{"compound": "MgNi2Ga", "space_group": "Pm-3m", "method": "optB86b-vdW", "density of states within about 0.4 eV of the Fermi energy [states/eV per atom]": 0.540}
{"compound": "ZnSnSCl2", "space_group": "Cmcm", "system": "ε_[001] = +0.8%, uniaxial", "method": "r2SCAN+rVV10", "longest center-to-vertex distance in the Sn coordination polyhedron [Å]": 2.843, "⟨ε⊥⟩ [%]": -0.241}
{"compound": "MgFe2B2", "space_group": "I4/mmm", "method": "LDA", "average volume per atom [Å^3/atom]": 9}
{"compound": "BeHgSnSe4", "space_group": "I-4", "method": "PET-OMAD-S (machine-learned potential)", "C44 [GPa]": 29.66, "Poisson's ratio νH in the Hill approximation": 0.275, "isotropic aggregate VP [km/s]": 3.215, "polycrystalline transverse sound velocity [km/s]": 1.790, "elastic Debye temperature θD [K]": 202.4}
{"compound": "Ag2SnSbSe4", "space_group": "P2/m", "method": "PBEsol", "average volume per atom [Å^3/atom]": 22}
{"compound": "Ca2ZrS2Se2", "space_group": "I4/mmm", "method": "r²SCAN", "density [g cm⁻³]": 3.593, "avg. NN distance rNN [Å]": 2.621, "lattice parameter a [Å]": 4.906, "c-axis lattice parameter [Å]": 15.11, "⟨d⟩ from the Zr site to its 6 NNs [Å]": 2.523}
{"compound": "KGaSnS4", "space_group": "I-4", "method": "vdW-DF-cx", "effective mass of electrons [m₀]": 0.48}
{"compound": "Zr3Ta4C7", "space_group": "R3m", "system": "(0001) in-plane biaxial strain of -4.5%", "method": "r²SCAN", "lattice parameter a [Å]": 3.080, "c-axis lattice parameter [Å]": 57.07, "density [g cm⁻³]": 11.49, "avg. NN distance rNN [Å]": 2.218, "smallest first-neighbour distance of carbon [Å]": 2.188, "longest center-to-vertex distance in the C coordination polyhedron [Å]": 2.307}
{"compound": "AgF2", "space_group": "Cmce", "system": "+1.5% biaxial (010) strain at constant perpendicular cell length", "method": "r2SCAN+D3(BJ)", "avg. NN distance rNN [Å]": 2.088, "smallest first-neighbour distance of silver [Å]": 2.088, "longest center-to-vertex distance in the Ag coordination polyhedron [Å]": 2.088}
{"compound": "stannite Cu2ZnSiTe4", "space_group": "I-42m", "system": "+3% biaxial strain in the (110) plane", "method": "PET-OMat-S (machine-learned potential)", "E_strain [meV/atom]": 14.64, "average in-plane normal stress (+ tensile, − compressive) [GPa]": 2.730}
{"compound": "triclinic CaGe2O5", "system": "-2.25% biaxial (001) strain at constant perpendicular cell length", "method": "HSE06", "theoretical minimum direct energy gap [eV]": 5.059, "E_strain [meV/atom]": 13.72, "average in-plane normal stress (+ tensile, − compressive) [GPa]": -8.453}
{"compound": "Co2Rh3Al3", "space_group": "P4/mmm", "method": "PET-OMat-S (machine-learned potential)", "bulk modulus [GPa]": 181}
{"compound": "Sr2Ni3", "space_group": "P-3m1", "method": "HSE06", "ΔHf [eV/atom]": 0.0}
{"compound": "N", "space_group": "C2221", "system": "at 2 GPa", "method": "M06-SX", "theoretical band-gap energy [eV]": 9.8, "lab value": "N2 (Pa-3): optical gap 8.5 eV (film, 6 K, VUV absorption)"}
{"compound": "HfSiO4", "space_group": "F-43m", "system": "-2.4% uniaxial strain along [110]", "method": "r²SCAN", "theoretical band-gap energy [eV]": 5.3, "lab value": "unstrained HfSiO4 (amorphous): band gap 6.0 eV"}
{"compound": "CsKNaAs", "space_group": "P-3m1", "method": "PBEsol", "wavenumber of the lowest-lying optical phonon at the Brillouin zone centre (negative if imaginary) [cm⁻¹]": 42.72}
{"compound": "ScBiH2ClI3", "space_group": "P3m1", "method": "MACE-MPA-0+D3(BJ) (machine-learned potential)", "remark": "without LO-TO splitting", "top zone-centre optical mode [cm⁻¹]": 901}
{"compound": "In3Ga3N2As4", "space_group": "P3m1", "method": "PET-MAD-S 1.6 (machine-learned potential)", "bulk modulus [GPa]": 78}
{"compound": "Ti6C5S", "space_group": "C2/m", "method": "HSE06", "theoretical band-gap energy [eV]": 0.0}
{"compound": "K3Mg2F7", "space_group": "I4/mmm", "system": "(001) in-plane biaxial strain of -1%", "method": "PBEsol", "effective mass of electrons [m₀]": 0.56}
{"compound": "Pt2NiCuAl6", "space_group": "P3m1", "method": "optB88-vdW", "theoretical band-gap energy [eV]": 0.0}
{"compound": "Ni9BiSb2O3", "space_group": "P-3m1", "method": "PBEsol+DMFT", "long-time d-shell moment in the paramagnet (maximum over sites) [μ_B]": 0.349, "largest instantaneous d-electron local moment [μ_B]": 1.042, "m*/m_band": 2.541}
{"compound": "C16H4Br4N4", "space_group": "P-1", "system": "(100) in-plane biaxial strain of +1.2%", "method": "r2SCAN+D3(BJ)", "remark": "doubtful", "hole effective mass (harmonic mean over directions) [m₀]": 1.187}
{"compound": "In2Al2NSb3", "space_group": "Pmm2", "method": "r²SCAN", "density [g cm⁻³]": 5.268, "avg. NN distance rNN [Å]": 2.361, "lattice parameter a [Å]": 4.271, "lattice constant b [Å]": 8.505, "c-axis lattice parameter [Å]": 5.753, "⟨d⟩ from the Sb site to its 4 NNs [Å]": 2.749}